Task: estimate the HSE06 result for SrCaAu2Sn2 (11-20) (P-3m1, trigonal) (7.2 Å film).
Answer: near-Fermi-level density of states (DOS, window half-width ≈ 0.2 eV) 0.365 states/eV per atom

Task: estimate the HSEsol result for CsCl-type UAs (110) (9.8 Å film).
Answer: net spin moment 1.42 μB/atom

Task: estimate the HSE06 result for a neutral Cd vacancy defect (next to 1 Se and 3 Te) in Cd3Hg2SeTe4 (R3m, rhombohedral) (40-atom cell, from the pure elements) (remark: doubtful: it includes the strain energy of another functional's geometry).
Answer: formation energy E_f 3.35 eV

Task: estimate the HSE06 result for a neutral K interstitial in KInW2O8 (P-3m1) (36-atom cell, from the pure elements) (remark: doubtful: it includes the strain energy of another functional's geometry).
Answer: formation energy E_f 0.50 eV

Q: What does PBEsol give for RbKBi2O4 (C2, monoclinic) (remark: without LO-TO splitting)?
A: The highest Γ-point phonon frequency is 524 cm^-1.

Q: What does HSE06 give for Co substituting for Ag (next to 4 Ag, 5 Al and 4 Cu) in Ag3CuAl3 (I4mm) (1 in 15)?
A: The ΔE_sub is 0.16 eV.

Task: estimate the HSE06 result for MgHgPb2S2Se2 (P2/m, monoclinic).
Answer: E_form -0.62 eV atom⁻¹

Q: What does r2SCAN give for Sn2SeSTe2 (Pm, monoclinic)?
A: The near-Fermi-level density of states (DOS, window half-width ≈ 0.4 eV) is 0.239 states/eV per atom.

Task: estimate the r2SCAN result for a neutral Xe interstitial defect in La5Pb3Se (P6_3/mcm, hexagonal) (36-atom cell).
Answer: largest host-atom relaxation distance 2.956 Å

Q: What does LDA give for L12 Fe3Ga (Pm-3m, cubic)?
A: The near-Fermi-level density of states (DOS, window half-width ≈ 0.4 eV) is 0.810 states/eV per atom, the spin polarization near EF is -17.23 % and the maximum site-projected spin moment is 2.282 μ_B.
In experiments on Fe3Ga (Fm-3m), the ordered moment is 1.7 μB (for Fe).

Task: estimate the HSE06 result for Bi substituting for P in K2AuP (Cmcm, orthorhombic) (1 in 8) (remark: doubtful: it includes the strain energy of another functional's geometry).
Answer: ΔE_sub 0.36 eV

Task: estimate the r2SCAN result for La6AlTe2 (10-10) (P-62m, hexagonal) (22.4 Å film).
Answer: E_surf 0.63 J/m2

Q: What does vdW-DF2 give for P substituting for Sb (8-fold site) in Zr5Sb4 (P63/mcm) (1 in 16)?
A: The near-Fermi-level density of states (DOS, window half-width ≈ 0.4 eV) is 0.593 states/eV per atom.

Q: What does r²SCAN+D3(BJ)-ATM give for Zn substituting for Al (site 3 of 3) in InAl3PAs3 (Pmm2, orthorhombic) (1 in 12)?
A: The ΔE_sub is 1.40 eV.

Task: estimate the rigid-ion Morse (force field) result for Li2SnO3 (100) (Cmc2_1, orthorhombic) (5.0 Å film).
Answer: E_surf 0.70 J/m2

Task: estimate the r2SCAN result for Si substituting for Ge in Ba5Ge2Bi (Fmmm, orthorhombic) (1 in 8).
Answer: near-Fermi-level density of states (DOS, window half-width ≈ 0.4 eV) 0.437 states/eV per atom